Computed values

PBEsol+D3(BJ) predicts that CaMgTe2 (R-3m) (-3.6% biaxial strain in the (0001) plane) has a theoretical smallest direct gap of 2.090 eV. HISS+SOC gives AuZnGaSe3 (Cm) a theoretical smallest direct gap of 0.768 eV. HSE06 gives Sr2AlVO6 (Fm-3m) (on the lattice of Sr2AlTaO6) a theoretical smallest direct gap of 2.596 eV. HSE06 predicts that gallium monosulfide (Pnnm) has a theoretical smallest direct gap of 2.922 eV. In experiments on GaS (P63/mmc), the smallest direct gap is 2.92 eV (modulated reflectance at room temperature). r2SCAN predicts that Ba2GaNbO6 (Fm-3m) (-3% biaxial strain in the (111) plane) has a theoretical smallest direct gap of 3.767 eV. HSE06 gives Cd5SnS4Te2 (P3m1) (on the lattice of Cd5ZnS4Te2) a theoretical smallest direct gap of 1.035 eV. MS-B86bl gives CSbO3 (R-3m) (on the lattice of CBiO3) a theoretical smallest direct gap of 1.789 eV. HSE06 predicts that magnesium boronitride (P63/mmc) (+3% uniaxial strain along [1-100], other dimensions held) has a theoretical smallest direct gap of 2.301 eV.